[GFN1-xTB (tight binding)] Si3C2 (space group No. 44), P = 5 GPa: volume = 13.0 Å3/atom
[PBE+D3(BJ)] B1 MgO, [110] axis strained uniaxially by +0.75%: volume = 9.4 Å3/atom; vs measured: unstrained MgO (Fm-3m): volume 9.33 Å³/atom (298 K, diffraction)
[PBE+D3(BJ)] InBN2 (space group No. 115): volume = 10.0 Å3/atom
[MACE-MPA-0 (machine-learned potential)] CaMgAsI (space group Pmm2), +1% biaxial strain in the (001) plane: volume = 36.8 Å3/atom
[MACE-MPA-0 (machine-learned potential)] Co2Ni3Cu2 (space group No. 160), -2% equibiaxial strain in (0001): volume = 10.9 Å3/atom
[PET-OMat-S (machine-learned potential)] AlSb (space group No. 123): volume = 25.9 Å3/atom; vs measured: AlSb (F-43m): volume 28.86 Å³/atom (diffraction)
[PET-MAD-S 1.6 (machine-learned potential)] ZrSiC2 (space group No. 8), [001] axis strained uniaxially by -1%: volume = 12.1 Å3/atom
[GGA-PBE] YSc2AlN4 (space group No. 160): volume = 11.5 Å3/atom